Task: estimate the r²SCAN+D3(BJ)-ATM result for tin replacing gallium in AsGaIn2P2 [No. 119] (1 in 5).
Answer: ΔE_sub 1.48 eV

When undoped Bi4O12Si3 (I-43d) is measured, the optical gap is 4.35 eV (single crystal, transmission cut-off wavelength).
Q: What does hybrid DFT (HSE06) give for magnesium replacing bismuth in Bi4O12Si3 [No. 220] (1 in 8)?
A: The calculated widest gap in the density of states around EF is 5.155 eV, the calculated E_gap (HOMO-LUMO) is 0.000 eV, the total magnetization of the cell is 0.999 Bohr magnetons and the maximum site-projected spin moment is 0.062 Bohr magnetons.

Task: estimate the hybrid DFT (HSE06) result for a neutral missing lithium atom in LiNaS4Ta2 [No. 164] (72-atom cell).
Answer: calculated widest gap in the density of states around EF 0.887 eV and maximum site-projected spin moment 0.041 Bohr magnetons

Q: What does MACE-MPA-0 (machine-learned potential) give for the (11-20) surface of AgInSe2 [R3m] (8.6 Å film)?
A: The surface energy per unit area is 0.18 J/m².

Q: What does HSE12s give for the (100) face of Cl2CuFRb [No. 140] (10.9 Å film)?
A: The calculated Eg is 0.00 eV.

Task: estimate the DFT-PBEsol result for B4HfMoNb2 [No. 12].
Answer: mean atomic volume 12.0 Å^3/atom

Task: estimate the DFT-PBEsol result for NiSi2Y2 [No. 12].
Answer: heat of formation -0.89 eV per atom

Task: estimate the DFT-PBEsol result for GeSn4Te5 [No. 79] (remark: doubtful: the gap is so narrow that the bands may be inverted).
Answer: me* 0.12 m_e

Q: What does hybrid DFT (HSE06) give for half-Heusler LuPtSb [No. 216]?
A: The calculated Eg (direct) is 0.612 eV.

Task: estimate the DFT (r2SCAN) result for AlGaO8Sb2 [No. 3].
Answer: formation energy referenced to the Pnc2 phases of GaSbO4 and AlSbO4 0.758 meV per atom

Task: estimate the DFT (r2SCAN) result for a neutral missing zirconium atom (site 1 of 3) in N7Nb4Zr3 [No. 8] (42-atom cell).
Answer: mean outward relaxation of the nearest neighbours around the defect 0.077 Å and maximum atomic displacement in the host lattice 0.237 Å

Q: What does WC give for a neutral missing zinc atom (14-fold site) in AgRh2Zn3 [No. 65] (24-atom cell, from the pure elements) (remark: doubtful: it includes the strain energy of another functional's geometry)?
A: The defect formation energy is 2.70 eV.

Q: What does MACE-MPA-0 (machine-learned potential) give for In2La3Mg3Pd [No. 189]?
A: The elastic tensor component C44 is 40.58 GPa, the νH is 0.257, the isotropic aggregate VP is 4.016 km s⁻¹, the vt (polycrystal) is 2.296 km s⁻¹ and the θD from the mean sound velocity is 251.9 K.

Task: estimate the AM05 result for S5SeZn6 [No. 21].
Answer: calculated Eg 2.15 eV

Task: estimate the DFT (r2SCAN) result for Pt substituting for Ni (site 1 of 2) in SrNi4O8 [R-3m] (1 in 8).
Answer: calculated E_gap (HOMO-LUMO) 0.000 eV

Q: What does hybrid DFT (HSE06) give for the (11-20) face of Al4Cu3 [No. 160] (5.5 Å film)?
A: The calculated Eg is 0.00 eV.

Task: estimate the DFT (r2SCAN) result for arsenic replacing selenium (next to 3 Be and 1 Zn) in Be2HgSe4Zn [No. 8] (6.25% As).
Answer: calculated widest gap in the density of states around EF 1.518 eV and calculated E_gap (HOMO-LUMO) 0.000 eV

Q: What does DFT-PBEsol give for a sheet of GaIn3SeTe3 (remark: doubtful)?
A: The ionization potential (IP) is 5.33 eV.

Q: What does PET-OMat-S (machine-learned potential) give for arsenic replacing sulfur (site 2 of 4) in Mg3S4Te2Zn3 [No. 156] (1 in 12)?
A: The ΔE_sub is 1.67 eV.

Task: estimate the DFT-PBEsol result for a neutral Ru vacancy (site 5 of 5) in Ru5Rh [C2/m] (36-atom cell).
Answer: density of electronic states g(E) within roughly 0.4 eV on either side of the Fermi level 0.939 states/eV per atom

Q: What does DFT (r2SCAN) give for the (110) face of AlCo2Mo [No. 225] (4.1 Å film)?
A: The surface energy per unit area is 2.48 J/m².

Task: estimate the vdW-DF2 result for cesium replacing barium in Ba2O6RuTi [No. 65] (1 in 6) (remark: doubtful: it includes the strain energy of another functional's geometry).
Answer: ΔE_sub 4.48 eV

Measurements on TiO2 (rutile, P42/mnm) find an electron affinity of 4 eV.
Task: estimate the DFT (r2SCAN) result for the (010) surface of brookite TiO2 [Pbca] (9.2 Å film).
Answer: EA 5.26 eV

Q: What does rev-vdW-DF2 give for the (101) face of Au3Ca2Sr [No. 123] (10.3 Å film)?
A: The E_vac − EF is 3.25 eV.